Mo2AlC MAX phase, pressure: 3 GPa
functional: revPBE+SOC
density of states within about 0.2 eV of the Fermi level: 0.502 states/eV per atom

NbAs (I41md)
functional: CHGNet 0.3.0 (machine-learned potential)
remark: without LO-TO splitting
highest zone-center phonon: 172 cm-1
experimental value: highest zone-centre phonon = 275 cm⁻¹ (body-centred tetragonal, non-centrosymmetric (C4v), single crystal, 300 K, Raman spectroscopy)

ZrTeO4 (Cmmm)
functional: DFT (PBEsol)
lattice constant a: 6.980 Å
lattice constant b: 7.031 Å
lattice constant c: 3.307 Å
density: 5.788 g/cm³
mean distance to the nearest neighbour: 2.112 Å

MgCo3O4 (P3m1)
functional: r2SCANh
remark: not the ground state
magnetic moment: 1.1 μB/atom